According to rVV10, hexagonal close-packed Al (-1% (0001) biaxial strain) has an atomic volume of 16 Å³/atom. Experiment gives unstrained Al (Fm-3m) a volume of 16.60 Å³/atom (diffraction).
At the DFT-PBEsol level, MnCoNiAl [P4mm, #99] shows a net magnetic moment μ of 1.1 μ_B/atom. As measured, MnCoNiAl (alloy, Pm-3m) has a saturation moment per atom of 1.225 μB (magnetometry).
According to DFT-PBEsol, β-NaFeO2-type MgSiN2 (-1% (010) biaxial strain) has a hole effective mass (harmonic mean over directions) of 1.389 m_e, a strain energy per atom of 1.787 meV atom⁻¹ and a mean biaxial stress (tension positive) of -2.662 GPa.
At the DFT-PBE level, SnSi3 [P3m1] shows an average DOS within approximately ±0.2 eV of the Fermi level of 0.084 states/eV per atom.
According to PBE0, Pb2TiSnO6 [Amm2, #38] (applied [001]–[010] shear of +6.75%) has a theoretical band gap of 3.9 eV.
According to rigid-ion Morse (force field), SnSiO4 [P-421m, #113] has a Hill-averaged shear modulus GH of 122.0 GPa, a Young's modulus E in the Hill approximation of 314.8 GPa, an elastic stiffness coefficient c11 of 377.3 GPa, an elastic stiffness coefficient c12 of 169.2 GPa, an elastic stiffness coefficient c13 of 160.6 GPa and an elastic stiffness coefficient c33 of 535.3 GPa.
At the DFT-r2SCAN level, LaPt5 [P6/mmm, #191] (remark: doubtful) shows an average DOS within approximately ±0.2 eV of the Fermi level of 0.588 states/eV per atom.
At the rev-vdW-DF2 level, Hg5SeTe4 [I4/mmm, #139] shows a ΔEf of -0.1 eV per atom.
At the DFT-PBEsol level, NiMn [P4/mmm, #123] (-1.5% strain applied along the [001] axis) shows a maximum site-projected spin moment of 2.695 Bohr magnetons, a strain energy per atom of 1.357 meV atom⁻¹ and a stress along the uniaxial loading direction (positive for tension) of -2.793 GPa.
According to PBE0@PBE, CdZn3Te4 [P3m1] has a theoretical band gap of 2.5 eV.
According to DFT-PBE, AgHg [P213, #198] has an average DOS within approximately ±0.2 eV of the Fermi level of 0.276 states/eV per atom.
At the MACE-MPA-0 (machine-learned potential) level, K2LaLuS4 [C2/m] shows a softest optical mode frequency at q = 0 (negative if unstable) of 75.53 cm-1.
According to DFT-PBE, zinc-blende BeO has an atomic volume of 7 Å³/atom. Experiment gives BeO (P63mc) a volume of 6.90 Å³/atom (diffraction).
According to DFT (LDA), CoBr2 [P-3m1] has an atomic volume of 21 Å³/atom.
At the optB88-vdW level, luberoite (Pt5Se4) shows an average DOS within approximately ±0.4 eV of the Fermi level of 0.334 states/eV per atom.
At the DFT (LDA) level, Fe3Pt2Pd3 [P-4m2, #115] (using the Fe3Pt2Ni3 cell parameters) shows an average DOS within approximately ±0.2 eV of the Fermi level of 1.006 states/eV per atom, a spin polarization P close to the Fermi level of -30.45 % and a maximum site-projected spin moment of 2.710 Bohr magnetons.
According to PBE0@PBE, vacancy-ordered double perovskite Rb2PtCl6 [Fm-3m] has a theoretical band gap of 4.0 eV.
According to DFT-PBE, CdZnSn2O6 [R3, #146] (applied [11-20]–[0001] shear of +4.5%) (remark: doubtful) has a hole effective mass (harmonic mean over directions) of 2.341 m_e.
At the PBE+D3 level, LaLuB6C6 [R3m, #160] shows an average DOS within approximately ±0.4 eV of the Fermi level of 0.209 states/eV per atom.
According to DFT-PBE, Ba2LaFeO6 [Fm-3m, #225] has an atomic volume of 15 Å³/atom.
According to DFT-r2SCAN, Sc4C3N [Pm-3m, #221] has an atomic volume of 13 Å³/atom.
At the DFT-PBE level, K4ZnP2 [R-3m, #166] shows a ΔEf of -0.4 eV per atom.
According to PW91, cubic Mg2Sn (at 1 GPa) has an average DOS within approximately ±0.2 eV of the Fermi level of 0.075 states/eV per atom.
At the DFT-PBE level, Sn2Ge3SiN8 [C2, #5] (+1.2% (001) biaxial strain) (remark: doubtful) shows a hole effective mass (harmonic mean over directions) of 2.224 m_e.
According to MACE-MPA-0 (machine-learned potential), Zn2Al5 [C2/m, #12] (-3% (001) biaxial strain) has a strain energy per atom of 8.863 meV atom⁻¹ and a mean biaxial stress (tension positive) of -3.095 GPa.
According to DFT-PBE, TiMo2SnS8 [C2/m, #12] has an average DOS within approximately ±0.4 eV of the Fermi level of 0.463 states/eV per atom.
According to DFT-PBE, Sc2YAlO6 [R3, #146] (remark: doubtful) has a CBM effective mass of 1.82 m_e.
At the DFT-PBE level, HfSi [Cmmm, #65] shows an average DOS within approximately ±0.2 eV of the Fermi level of 0.468 states/eV per atom and an average electron speed at the Fermi level of 4.993 10⁵ m/s.
At the DFT-PBEsol level, Ca2TiCrO6 [P4/mmm] (at 4 GPa) shows a net magnetic moment μ of 0.2 μ_B/atom.
According to DFT (LDA), rock-salt YTe [Fm-3m] has an average DOS within approximately ±0.2 eV of the Fermi level of 0.535 states/eV per atom and an average electron speed at the Fermi level of 8.296 10⁵ m/s.
According to GW (G0W0 from PBE), Hf2ZrSSe5 [P3m1, #156] has a theoretical direct gap Eg,dir of 1.764 eV.
According to DFT-PBE, SmMn2Pd9 [R-3m] has a ΔEf of -0.2 eV per atom.